Compound & Symmetry & System & Functional & Remark & Result & observed \\
\hline
Mg2Ga2S5 & P-3m1 & neutral Ga vacancy, 36-atom cell & HSE06+D3(BJ) & - & calculated largest E$_g$ near the Fermi energy 1.248 eV; calculated occupied-unoccupied gap 1.248 eV; total magnetic moment per cell 3 Bohr magnetons; max. atomic spin moment m$_s$ 1.345 Bohr magnetons & - \\
cubic perovskite thallium manganese trichloride & - & neutral interstitial Li atom, 30 atoms per supercell & HSE12s & - & calculated largest E$_g$ near the Fermi energy 4.164 eV; calculated occupied-unoccupied gap 0.382 eV; total magnetic moment per cell 1 Bohr magnetons; max. atomic spin moment m$_s$ 4.612 Bohr magnetons & - \\
chalcopyrite ZGP & I$\bar{4}$2d & - & HSE06 & - & calculated largest E$_g$ near the Fermi energy 1.887 eV; calculated occupied-unoccupied gap 1.887 eV & band gap 2.2 eV (chalcopyrite, 0 K, direct) \\
Y2In3Al3N8 & P-4 & - & DD-r2SCANH & - & calculated largest E$_g$ near the Fermi energy 2.622 eV; calculated occupied-unoccupied gap 2.622 eV & - \\
beta-tellurium(I) iodide & - & neutral Te vacancy (3-fold site), 24 atoms per supercell & DD-r2SCANH & - & calculated largest E$_g$ near the Fermi energy 1.234 eV; calculated occupied-unoccupied gap 1.234 eV & undoped TeI (β, C2/m): band gap 0.78 eV (single crystal, thermal gap from conductivity, electrical conductivity vs temperature) \\
TiSn$_3$S$_8$ & P$\bar{3}$m1 & Sb atom occupying a S lattice site (site 3 of 4), 1 out of 24 & DSH & doubtful & calculated largest E$_g$ near the Fermi energy 0.293 eV; calculated occupied-unoccupied gap 0.000 eV; total magnetic moment per cell 0.000 Bohr magnetons; max. atomic spin moment m$_s$ 0.000 Bohr magnetons & - \\
delafossite copper(I) gallium oxide & R$\bar{3}$m & Hg atom occupying a Ga lattice site, 14.3% Hg substitution & DSH & doubtful: the run may have ended in a false, metastable or unconverged electronic or spin state & calculated largest E$_g$ near the Fermi energy 0.275 eV; max. atomic spin moment m$_s$ 0.332 Bohr magnetons & undoped CuGaO2 (R-3m): band gap 2.55 eV (powder, optical absorption) \\
CdZn$_6$O$_7$ & C2 & neutral O vacancy (site 3 of 4), 28 atoms per supercell & HSE06 & - & calculated largest E$_g$ near the Fermi energy 2.270 eV; calculated occupied-unoccupied gap 2.270 eV & - \\
Sr$_2$SnO$_4$ (distrontium stannate) & P4$_2$/ncm & Pd atom occupying a Sn lattice site, 1 out of 4 & sX-LDA & - & calculated largest E$_g$ near the Fermi energy 2.556 eV; calculated occupied-unoccupied gap 2.556 eV & undoped Sr2SnO4 (Cmce): optical gap 4.6 eV (roughly, at an unstated temperature, by optical absorption) \\
MgCd$_2$HgS$_4$ & Pm & Bi atom occupying a Mg lattice site, 1 out of 4 & HSE06 & - & calculated largest E$_g$ near the Fermi energy 1.959 eV; calculated occupied-unoccupied gap 0.000 eV & - \\
MgLa2GeO6 & R-3 & - & SOGGA11-X & - & calculated largest E$_g$ near the Fermi energy 8.441 eV; calculated occupied-unoccupied gap 8.441 eV & - \\
MgCd$_2$ZnS$_4$ & I$\bar{4}$ & neutral Zn-on-Mg antisite, 32 atoms per supercell & vdW-DF-cx & - & calculated largest E$_g$ near the Fermi energy 1.634 eV; calculated occupied-unoccupied gap 1.634 eV & - \\
AcAlS$_3$ & C2/m & Te atom occupying a S lattice site (next to 2 Al), 1 out of 18 & HISS & - & calculated largest E$_g$ near the Fermi energy 2.897 eV; calculated occupied-unoccupied gap 2.897 eV & - \\
AlPSiS & - & neutral Si vacancy in a sheet, 48 atoms per supercell & r2SCAN & - & calculated largest E$_g$ near the Fermi energy 1.440 eV; calculated occupied-unoccupied gap 0.384 eV & - \\
SbTeBr & C2/m & neutral Br vacancy, 36 atoms per supercell & HSE06+D3(BJ) & - & calculated largest E$_g$ near the Fermi energy 0.590 eV; calculated occupied-unoccupied gap 0.000 eV & - \\
Pb$_2$CdSe$_2$Te & Immm & neutral Te-on-Se antisite, 30 atoms per supercell & HSE06 & - & calculated largest E$_g$ near the Fermi energy 0.203 eV; calculated occupied-unoccupied gap 0.203 eV & - \\
MgZn$_7$S$_7$Te & P1 & neutral Zn vacancy (site 6 of 7), 32 atoms per supercell & LDA & doubtful: the moment doesn't fit the electron count, so bands are partly filled on this k-mesh & calculated largest E$_g$ near the Fermi energy 1.728 eV; calculated occupied-unoccupied gap 0.000 eV & - \\
Fr2LiInCl6 & Fm-3m & Si substituting for In, 1 in 4 & r2SCAN & - & calculated largest E$_g$ near the Fermi energy 2.418 eV; calculated occupied-unoccupied gap 0.455 eV & - \\
Hg$_3$As$_2$Cl$_2$ & P$\bar{1}$ & Br atom occupying a Cl lattice site, 1 out of 10 & HSE06+D3(BJ) & - & calculated largest E$_g$ near the Fermi energy 1.138 eV; calculated occupied-unoccupied gap 1.138 eV & - \\
BaCuO6I & P312 & S substituting for O, 16.7% S & PBEsol & - & calculated largest E$_g$ near the Fermi energy 2.066 eV; calculated occupied-unoccupied gap 0.159 eV & - \\
YOCl & R-3m & F substituting for O, 1 in 8 & HSE06+D3 & - & calculated largest E$_g$ near the Fermi energy 4.310 eV; calculated occupied-unoccupied gap 1.520 eV; total magnetic moment per cell 1 Bohr magnetons; max. atomic spin moment m$_s$ 0.108 Bohr magnetons & - \\
GaAl$_6$P$_2$As$_5$ & R3m & - & HSE06 & - & calculated largest E$_g$ near the Fermi energy 1.985 eV; calculated occupied-unoccupied gap 1.985 eV & - \\
AgIn$_3$As$_2$S$_2$ & P$\bar{4}$m2 & - & HISS & - & calculated largest E$_g$ near the Fermi energy 1.022 eV; calculated occupied-unoccupied gap 1.022 eV & - \\
Ga$_6$TeSe$_2$S$_3$ & P3m1 & Hg atom occupying a Ga lattice site (site 3 of 6), 1 out of 18 & rev-vdW-DF2 & - & calculated largest E$_g$ near the Fermi energy 0.239 eV; calculated occupied-unoccupied gap 0.000 eV & - \\